monoclinic Ca2PdGe (P21/m, no. 11) by HSE06 → calculated band gap 0.00 eV
pyrochlore-type indium disilicate by HSE06 → calculated band gap 3.71 eV
orthorhombic cobalt diphosphide (Pnnm, no. 58) by r²SCAN → calculated band gap 0.00 eV [experimental value: CoP2 (P21/c): band gap = 0.34 eV (powder, temperature dependence of resistivity)]
tetragonal NaAgIn2S4 (I-4, no. 82) by r²SCAN+rVV10 → calculated band gap 1.55 eV
orthorhombic Sr3Pd2Ag (Pnma, no. 62) by r²SCAN → calculated band gap 0.00 eV
orthorhombic KNa4FeO4 (Pbca, no. 61) by HSE06 → calculated band gap 3.59 eV
tetragonal gallium sesquisulfide (I41md, no. 109) by GW (G0W0@r²SCAN) → calculated band gap 4.29 eV [experimental value: Ga2S3 (α): optical gap = 3.42 eV (77 K)]
monoclinic C6H13Cl2Fe2NO11 (Cc, no. 9) by HSE06 → calculated band gap 3.71 eV
monoclinic Li2Sc(HPO4)(PO4) (P21, no. 4) by HSE06 → calculated band gap 6.96 eV
Rh5Ir (Amm2) by r²SCAN → calculated band gap 0.00 eV
HfTa2Te6 (C2/m) by HSE06 → calculated band gap 0.00 eV
tetragonal Sc4Ag3Zn (P4/mmm, no. 123) by r²SCAN → calculated band gap 0.00 eV
tetragonal Ba2PdAu4Ge3 (P-4m2, no. 115) by r²SCAN → calculated band gap 0.00 eV
Rb2YNpSe4 (P2/m) by r²SCAN+rVV10 → calculated band gap 0.73 eV
Tl2GaCrO6 (C2/m) by HSE06 → calculated band gap 1.24 eV
C16H8N6 (P21/c) by HSE06 → calculated band gap 3.02 eV
tetragonal ordered Sn2.5Ge0.5Sb2 (I4/mmm, no. 139) by r²SCAN+rVV10 → calculated band gap 0.00 eV
FeGeOS (Pca21) by HSE06 → calculated band gap 2.15 eV
trigonal YAlWO6 (P-31c, no. 163) by HSE06 → calculated band gap 4.61 eV
tetragonal SrRuZnGa2 (P4/mmm, no. 123) by r²SCAN → calculated band gap 0.00 eV
LiBaUN3 (P21/m) by HSE06 → calculated band gap 2.31 eV
trigonal LaGa(PO4)2 (P-3, no. 147) by HSE06 → calculated band gap 7.27 eV
orthorhombic CdPtSn2O6 (Cmmm, no. 65) by r²SCAN → calculated band gap 0.00 eV
tetragonal Mg2Co (I4/mcm, no. 140) by r²SCAN → calculated band gap 0.00 eV
C2H2CaO4 (P43212) by HSE06 → calculated band gap 6.49 eV
monoclinic C13H14MnNO3 (C2, no. 5) by HSE06 → calculated band gap 5.07 eV
cubic AgSe2 (Pa-3, no. 205) by HSE06 → calculated band gap 0.00 eV
orthorhombic Nb3Fe4Ge4 (Immm, no. 71) by r²SCAN → calculated band gap 0.00 eV
tetragonal Rb2LiCaF6 (P4/mmm, no. 123) by HSE06 → calculated band gap 0.00 eV
orthorhombic SrCo3(PO4)3 (Imma, no. 74) by HSE06 → calculated band gap 1.52 eV
monoclinic La8ZnSi2 (C2/m, no. 12) by r²SCAN → calculated band gap 0.00 eV
CsRb2GeF7 (P4/mbm) by HSE06 → calculated band gap 6.75 eV